[PET-MAD-S 1.6 (machine-learned potential)] VNb2CN2 in I4/mmm: stiffness matrix element C44 = 74.41 GPa, Poisson's ratio (Hill) = 0.314, polycrystalline longitudinal elastic wave velocity v_l = 7.373 km s⁻¹, polycrystalline transverse sound velocity = 3.842 km s⁻¹, Θ_D (elastic) = 585.2 K
[PET-MAD-S 1.6 (machine-learned potential)] Ti2MoRu in No. 123: stiffness matrix element C44 = 51.50 GPa, Poisson's ratio (Hill) = 0.326, polycrystalline longitudinal elastic wave velocity v_l = 5.652 km s⁻¹, polycrystalline transverse sound velocity = 2.875 km s⁻¹, Θ_D (elastic) = 387.1 K
[PET-OMat-S (machine-learned potential)] WAlN2 in No. 156: stiffness matrix element C44 = 78.30 GPa, Poisson's ratio (Hill) = 0.334, polycrystalline longitudinal elastic wave velocity v_l = 6.315 km s⁻¹, polycrystalline transverse sound velocity = 3.156 km s⁻¹, Θ_D (elastic) = 470.7 K
[PET-OMat-S (machine-learned potential)] AlPS4 in No. 82: stiffness matrix element C44 = 20.71 GPa, Poisson's ratio (Hill) = 0.234, polycrystalline longitudinal elastic wave velocity v_l = 4.205 km s⁻¹, polycrystalline transverse sound velocity = 2.478 km s⁻¹, Θ_D (elastic) = 284.7 K
[DFT-PBEsol] beta′-TiNi2Al: stiffness matrix element C44 = 105.1 GPa, Poisson's ratio (Hill) = 0.324, polycrystalline longitudinal elastic wave velocity v_l = 6.530 km s⁻¹, polycrystalline transverse sound velocity = 3.332 km s⁻¹, Θ_D (elastic) = 480.6 K [observed: Debye temperature 411 K (calorimetric, low-temperature specific heat)]
[SevenNet-0 (machine-learned potential)] HfMoVC2 in No. 160: stiffness matrix element C44 = 67.60 GPa, Poisson's ratio (Hill) = 0.362, polycrystalline longitudinal elastic wave velocity v_l = 6.035 km s⁻¹, polycrystalline transverse sound velocity = 2.807 km s⁻¹, Θ_D (elastic) = 407.4 K
[SevenNet-0 (machine-learned potential)] RbO3Cl in No. 160: stiffness matrix element C44 = 7.30 GPa, Poisson's ratio (Hill) = 0.295, polycrystalline longitudinal elastic wave velocity v_l = 2.992 km s⁻¹, polycrystalline transverse sound velocity = 1.613 km s⁻¹, Θ_D (elastic) = 199.1 K
[MACE-MPA-0 (machine-learned potential)] Ru3Rh in No. 187: stiffness matrix element C44 = 161.2 GPa, Poisson's ratio (Hill) = 0.261, polycrystalline longitudinal elastic wave velocity v_l = 6.992 km s⁻¹, polycrystalline transverse sound velocity = 3.979 km s⁻¹, Θ_D (elastic) = 547.5 K
[DFT-PBEsol] O3-NaRhO2 in R-3m: stiffness matrix element C44 = 57.86 GPa, Poisson's ratio (Hill) = 0.271, polycrystalline longitudinal elastic wave velocity v_l = 6.057 km s⁻¹, polycrystalline transverse sound velocity = 3.397 km s⁻¹, Θ_D (elastic) = 509.8 K
[DFT-PBEsol] In2AlSb2As in No. 119: stiffness matrix element C44 = 32.17 GPa, Poisson's ratio (Hill) = 0.287, Vickers hardness predicted by an empirical model = 3.739 GPa, polycrystalline longitudinal elastic wave velocity v_l = 3.994 km s⁻¹, polycrystalline transverse sound velocity = 2.183 km s⁻¹, Θ_D (elastic) = 231.7 K
[PET-OMAD-S (machine-learned potential)] AlB2-type TiB2 in P6/mmm, at 2.5 GPa: stiffness matrix element C44 = 246.2 GPa, Poisson's ratio (Hill) = 0.123, polycrystalline longitudinal elastic wave velocity v_l = 11.31 km s⁻¹, polycrystalline transverse sound velocity = 7.412 km s⁻¹, Θ_D (elastic) = 1195 K [observed: TiB2 (P6/mmm) at ambient pressure: C44 250 GPa (single crystal), Poisson's ratio 0.11 (298 K), longitudinal speed of sound 11.3 km/s (ceramic, ultrasonic velocity), transverse speed of sound 7000 m/s (ceramic), Debye temperature 1217 K (from elastic constants, resonant ultrasound spectroscopy)]
[PET-MAD-S 1.6 (machine-learned potential)] MgSiO3 in No. 167: stiffness matrix element C44 = 46.23 GPa, Poisson's ratio (Hill) = 0.265, polycrystalline longitudinal elastic wave velocity v_l = 7.827 km s⁻¹, polycrystalline transverse sound velocity = 4.424 km s⁻¹, Θ_D (elastic) = 669.5 K [observed: MgSiO3 (enstatite, Pbca): Poisson's ratio 0.22, Debye temperature 719 K; MgSiO3 (perovskite, Pnma): longitudinal speed of sound 10.86 km/s (298 K, ultrasonic), transverse speed of sound 6.57 km/s (298 K, Brillouin scattering)]
[DFT-PBEsol] NaNCO in No. 160: stiffness matrix element C44 = 0.51 GPa
[PET-OMat-S (machine-learned potential)] TaVN in P3m1: stiffness matrix element C44 = 71.42 GPa, Poisson's ratio (Hill) = 0.322, polycrystalline longitudinal elastic wave velocity v_l = 5.691 km s⁻¹, polycrystalline transverse sound velocity = 2.915 km s⁻¹, Θ_D (elastic) = 422.5 K
[MACE-MPA-0 (machine-learned potential)] Ta2WN3 in No. 189: stiffness matrix element C44 = 89.72 GPa, Poisson's ratio (Hill) = 0.399, polycrystalline longitudinal elastic wave velocity v_l = 5.535 km s⁻¹, polycrystalline transverse sound velocity = 2.270 km s⁻¹, Θ_D (elastic) = 344.3 K
[DFT-PBEsol] β-LiAl in Fd-3m: stiffness matrix element C44 = 56.94 GPa, Drude plasma energy ħω_p averaged over directions = 3.031 eV, mean ρ_0 × λ over crystal directions = 31.00 10⁻¹⁶ Ω m², Poisson's ratio (Hill) = 0.214, polycrystalline longitudinal elastic wave velocity v_l = 7.345 km s⁻¹, polycrystalline transverse sound velocity = 4.429 km s⁻¹